Computed values

With MACE-MPA-0 (machine-learned potential), we obtain for Ga3As2PO12 (C2) an incompressibility of 29 GPa.
With DFT (PBEsol), we obtain for a trigonal MgZnO₂(11-20) slab (P3m1) (9.8 Å film) an ionization potential (IP) of 5.76 eV.
Calculations on rhombohedral Ti₂CoCuSb₂ (R3m) with DFT (PBEsol) yield a cell volume per atom of 17.1 A^3/atom.
Calculations on the (110) surface of CdO (F-43m) (10.8 Å film) with PBE+D3 yield a calculated E_g (direct) of 0.449 eV. When bulk CdO (Fm-3m) is measured, the smallest direct gap is 2.2 eV.
Calculations on the neutral point defect v_Te in zinc-blende cadmium telluride (32-atom cell) with PW91 yield a calculated max. energy gap near E_F of 1.109 eV and a calculated energy gap between occupied and unoccupied states of 1.109 eV. As measured, undoped CdTe (zinc blende, F-43m) has a band gap of 1.5 eV.
Calculations on monoclinic W₂Mo₂Te₃SSe₄ (Pm) with r2SCAN+D3(BJ) yield a mean interatomic distance between sulfur and its 3 nearest neighbouring atoms of 2.419 angstrom and a mean interatomic distance between tellurium and its 3 nearest neighbouring atoms of 2.712 angstrom.
With DFT (PBE), we obtain for a wurtzite gallium arsenide(10-10) slab (P6₃mc) (14.0 Å film) a CBM depth below vacuum of 4.16 eV. In experiments on GaAs (F-43m), the electron affinity is 4.07 eV (p-type).
With DFT (PBE), we obtain for a rhombohedral RuRh(11-20) slab (R-3m) (6.7 Å film) a ⟨d_NN⟩ of 2.572 angstrom, a film thickness measured between the outermost atomic centers of 5.212 angstrom and a shortest interatomic distance of 2.517 angstrom.
With HSE06@PBE, we obtain for monoclinic Mo₂S₃Se (P2/m) a calculated E_g (direct) of 1.749 eV.
With DFT (LDA), we obtain for the neutral point defect v_Ge in chalcopyrite zinc germanium phosphide (I-42d) (32-atom cell) a calculated max. energy gap near E_F of 0.811 eV and a calculated energy gap between occupied and unoccupied states of 0.000 eV. As measured, undoped ZnGeP2 (I-42d) has a band gap of 2.2 eV.
Calculations on a two-dimensional crystal of trigonal MoSSe (P-3m1) (2 layers) with MS2 yield a calculated E_g (direct) of 1.679 eV.
Calculations on tetragonal copper(I) tetraiodomercurate(II) (P-42m) with DFT (PBEsol) yield a cell volume per atom of 32.5 A^3/atom. Measurements on Cu2HgI4 (P-42m) find a volume of 32.40 Å³/atom (diffraction).